Calculated properties

orthorhombic Ti2Co7 in #69 was studied in PBEsol, where its lattice constant a equals 4.385 Å, its lattice constant b equals 8.113 Å, its lattice constant c equals 11.58 Å, its density equals 8.197 g/cm³, its mean distance to the nearest neighbour equals 2.318 Å and its shortest distance between two atoms equals 2.192 Å.
A neutral Cu-on-Si antisite (4-fold site) in Ca2Cu4ZnSi3 in P-4m2 (30-atom cell, from the pure elements) was studied in PBEsol, where its formation energy equals 1.07 eV.
The (010) face of monoclinic Y6Bi3TeSe2 in #12 (slab thickness = 6.4 Å) was studied in PET-OMat-S (machine-learned potential), where its surface energy equals 0.89 J/m².
Neutral Zr_{Sn} in a sheet of ZrSn2Se6 (36 atoms per supercell, pure elements as reference) was studied in HSE06, where its formation energy equals -3.67 eV.
The (110) face of tetragonal V5WRu4 in #123 (slab thickness = 4.2 Å) was studied in r²SCAN, where its surface energy equals 2.65 J/m².
Within HISS, Fe_{Bi} in tetragonal La7Bi2SbN2 in #139 (1 of 4 replaced) is found to have a net spin moment of the cell of 2.941 μB and a largest spin moment on one atom of 3.228 μB.
Within r²SCAN, Ca2AuBi in Fm-3m is found to have a lattice constant a of 7.583 Å, a density of 7.404 g/cm³, a mean distance to the nearest neighbour of 3.284 Å and a shortest distance between two atoms of 3.284 Å.
A (110)-cut slab of BaGa2Al4 (~9 Å thick, indexed on the ordered crystal's axes) was studied in MS-B86bl, where its work function equals 3.82 eV.
Within r²SCAN, As substituting for W in wolframite-type MgWO4 in P2/c (1 in 8) (remark: doubtful: two programs disagree under PBEsol) is found to have a substitution energy of 6.52 eV.
Neutral V_{Li} in cubic Li6PO5Cl in #216 (periodic cell with 52 atoms) was studied in DD-PBE0 (remark: doubtful), where its theoretical widest gap near the Fermi level equals 4.627 eV.
SrSiO3 in Pm-3m was studied in SevenNet-l3i5 (machine-learned potential), where its volume equals 10.1 Å³ per atom. As measured, SrSiO3 (C2/c) has a volume of 14.92 Å³/atom (293 K, diffraction).
Within mBEEF, tetragonal TiIr2In in #123 is found to have a density of states within about 0.2 eV of the Fermi level of 0.354 states/eV per atom and a mean Fermi velocity of 6.490 10⁵ m/s.
Within MS-B86bl, Si substituting for As (site 3 of 4) in In2AlPAs2 in P3m1 (1 in 16) (remark: doubtful: the moment doesn't fit the electron count, so bands are partly filled on this k-mesh) is found to have a net spin moment of the cell of 0.556 μB and a largest spin moment on one atom of 0.073 μB.
A (100)-cut slab of RuIr2Co (thickness ≈ 8 Å, indexed as {110} in the underlying tetragonal cell, Pt substituted for the outermost Ru) was studied in HSE06 (remark: doubtful), where its work function equals 5.04 eV.
monoclinic Ag2PdF4 in #14 was studied in r²SCAN (remark: doubtful), where its hole mass (harmonic mean over directions) equals 1.856 m_e.
The (11-20) face of rhombohedral HgSbAs in #160 (slab thickness = 5.8 Å) was studied in HSE06 (remark: doubtful: it includes the strain energy of another functional's geometry), where its surface energy equals 0.21 J/m².
Na_{Ba} (site 2 of 2) in hexagonal BaFeO3 (1 of 6 replaced) was studied in N12, where its density of states within about 0.4 eV of the Fermi level equals 0.337 states/eV per atom, its spin polarisation near the Fermi level equals -27.50 %, its net spin moment of the cell equals 20.73 μB and its largest spin moment on one atom equals 3.452 μB.
The (110) surface of Ta2Nb5 in I4/mmm (4.6 Å film) was studied in HSE06, where its theoretical band gap equals 0.00 eV.
Within rev-vdW-DF2, AsSeCl in P21/m is found to have a bulk modulus of 25 GPa.
trigonal Au4Ga3Sb3 in #156 was studied in PBEsol, where its density of states within about 0.4 eV of the Fermi level equals 0.355 states/eV per atom.
An atomically thin sheet of monoclinic TiSn3S7Se in #6 (thickness 1 layer) was studied in TM, where its ionization potential equals 6.20 eV.
Within r²SCAN, BaCa2P2 in P-3m1 is found to have an elastic constant C44 of 32.68 GPa, a Poisson's ratio (Hill average) of 0.258, a longitudinal speed of sound in a polycrystal of 5.001 km/s, a transverse speed of sound in a polycrystal of 2.857 km/s and an elastic Debye temperature of 301.0 K.
Within r²SCAN, the (010) face of orthorhombic BeZnSe2 in #26 (slab thickness = 19.8 Å) is found to have an ionization potential of 5.89 eV.
An atomically thin sheet of BiSF was studied in HSEsol (remark: doubtful), where its ionization potential equals 7.64 eV.